When LuCsCl2Br2 (R3m, no. 160) is calculated with DFT (r2SCAN) (remark: doubtful), the average electron effective mass is 1.79 m0.

We ran hybrid DFT (HSE06) on In2B2As3Bi (Fmm2, no. 42) and found that its computed band-gap energy is 0.00 eV.

When RuNb7 (Im-3m, no. 229) (uniaxial [001] strain of +4.5%) is calculated with MACE-MPA-0 (machine-learned potential), the E_strained − E_unstrained is 26.82 meV per atom and the applied uniaxial stress (σ > 0 for tension) is 10.62 GPa.

When VCu8 (I4/mmm) (+3% uniaxial strain along [001]) is calculated with DFT (PBEsol) (remark: not the ground state), the net magnetic moment μ is 0.26 Bohr magnetons per atom.

When ordered Hf0.25Zr0.75Se3 (Cm, no. 8) (uniaxial [010] strain of -3%) is calculated with HSE06+D3, the average volume per atom is 23.7 Å3/atom.

When InZn2Y2 (P4/mbm, no. 127) is calculated with hybrid DFT (HSE06), the formation enthalpy is -0.51 eV atom⁻¹.

When FeGa6Ge2 (P-62m) is calculated with hybrid DFT (HSE06), the DOS within ~0.2 eV of E_F is 0.243 states/eV per atom.

When C40 CrSi2 (P6_222, no. 180) (uniaxial [11-20] strain of -2%) is calculated with r2SCAN50, the computed band-gap energy is 4.11 eV. In experiments on unstrained CrSi2 (P6222), the band gap is 0.36 eV (single crystal, indirect, optical).

We ran rev-vdW-DF2 on Ge5Te6 (R-3m, no. 166) (+1% isotropic strain within the (0001) plane) and found that its average volume per atom is 27.4 Å3/atom.

We ran DFT (r2SCAN) on Ge7Si4C3 (R3m, no. 160) and found that its DOS within ~0.4 eV of E_F is 0.077 states/eV per atom.

When Mo4WSc (C2/m, no. 12) is calculated with WC, the computed band-gap energy is 0.00 eV.

We ran PBEsol+D3(BJ) on CsIO3 (R3m) and found that its computed min. direct gap is 2.476 eV. Measurements on it find a band gap of 4.2 eV (powder).

We ran DFT (PBEsol) on TaIr2 (Pnma, no. 62) and found that its lowest zone-center optical phonon frequency (negative if imaginary) is 88.22 cm^-1.

We ran HSE06+D3 on rhombohedral Bi2Te3 (uniaxial [0001] strain of +0.8%) and found that its average volume per atom is 34.7 Å3/atom. When unstrained Bi2Te3 (R-3m) is measured, the volume is 33.87 Å³/atom (diffraction).

We ran DFT (PBEsol) on La3AsS (P2_1/m, no. 11) and found that its average volume per atom is 28.2 Å3/atom.

When BiLi3Se4 (I4/mmm, no. 139) is calculated with optB88-vdW, the DOS within ~0.2 eV of E_F is 0.885 states/eV per atom.